First-principles data

MACE-MPA-0 (machine-learned potential) predicts that In₄SbPBi₂ (I4̄) ((001) in-plane biaxial strain of +2%) has an average volume per atom of 35 Å³/atom.

DFT-PBEsol predicts that delafossite CoPdO₂ (R3̄m) ([112̄0], [11̄00] shear strain component = +3.6%) has a density of states N(E) averaged over approximately E_F ± 0.2 eV of 0.193 states/eV per atom, a mean magnitude of the group velocity on the Fermi surface of 4.421 10⁵ m/s, an isotropically averaged Drude plasma energy of 3.561 eV, a ρ × λ (directional average) of 22.56 10⁻¹⁶ Ω m², an energy difference ΔE with respect to the unstrained lattice of 3.615 meV/atom and a shear stress σ_s of 3.337 GPa. In the lab, unstrained CoPdO2 (R-3m) shows a plasma energy of 0.285 eV (single crystal, along c, 295 K, polarized reflectance).

r²SCANh gives MoW₃Se₂Te₆ (P3m1) (uniaxially strained by +1.2% along [11̄00]) a calculated electronic band gap of 0.6 eV.

GAM gives PtGeTe (P2₁3) an average volume per atom of 22 Å³/atom.

DFT (LDA) gives Cd₂TlBO₃BrCl (R3) (remark: doubtful: it includes the strain energy of another functional's geometry) a ΔE_f of -1.5 eV per atom.

DFT-r2SCAN gives GaAlIn₂Se₆ (P1) (at a pressure of 6 GPa) (remark: without LO-TO splitting) a top zone-centre optical mode of 430 1/cm.

LDA+U predicts that Mo₂SrBaO₈ (I4̄m2) has an average volume per atom of 17 Å³/atom.

DFT-PBEsol gives Cs2LiAlH6 (P-3m1) an average volume per atom of 16 Å³/atom.

DFT-HSE06 gives pyrite-type GeO₂ a ΔE_f of -1.4 eV per atom. Experimentally, GeO2 (phase not stated) has a formation enthalpy of -580 kJ/mol (298 K).

DFT-r2SCAN predicts that NbAs₂ (C2/m) (+3% (100) biaxial strain, out-of-plane dimension fixed) has an energy difference ΔE with respect to the unstrained lattice of 29.02 meV/atom and a direction-averaged in-plane stress σ_ip (positive for tension) of 7.990 GPa.

r²SCAN+D3(BJ) predicts that MgI₂ (P6₃mc) has a density ρ of 4.484 g/cm³, an average nearest-neighbour interatomic distance of 2.917 Å, a unit-cell parameter a of 4.149 Å, a c-axis lattice parameter of 13.81 Å and an average I-site bond length (3 nearest neighbors) of 2.917 Å. Experiment gives MgI2 (hexagonal, P-3m1) a density of 4.43 g/cm³.

vdW-DF-cx gives ZnNiPdCa₂ (Imm2) (at a pressure of 20 GPa) a density of states N(E) averaged over approximately E_F ± 0.2 eV of 0.439 states/eV per atom.